Simulation summary

Compound; Symmetry; System; Method; Remark; ε(0); expt.
Ga1 O3 Si1; P-31m; -; r2SCAN+D3(BJ)-ATM; -; 7.7; -
Cs1 Lu1 Se1 Te1; R3m; -; r²SCAN; -; 11.8; -
Ac2 Br1 H2 P1; P-3m1; -; r²SCAN; -; 15.3; -
C4 Hg1 Mg1 N4 S4; I-4; on the lattice of CdHgC4N4S4; GGA-PBEsol; -; 5.2; -
MgSeO4; I-4; -0.75% biaxial strain in the (001) plane; GGA-PBEsol; -; 3.8; -
Cd1 Cl3 Fr1; P63/mmc; -; r²SCAN; -; 8.3; -
La2 O6 Pb1 Sn1; R3; -; GGA-PBEsol; -; 22.3; -
Mg1 Se2 Zn1; I-42d; -; GGA-PBEsol; -; 8.6; -
Cd2 O4 Sn1; C2/m; -; GGA-PBEsol; doubtful; 14.9; -
ScGaSb2S6; Pm; -; r²SCAN; doubtful: it relaxed to a cell whose proportions differ from the given one's by over 8%; 18.2; -
As2 Ba1 Na2 Sr1; P-4m2; -; GGA-PBEsol; doubtful; 10.9; -
cubic perovskite BaSiO3; Pm-3m; -; LDA; -; 57.2; BaSiO3 (P212121): static permittivity 11.1 (polycrystal, 92.4% dense, Hakki-Coleman resonator)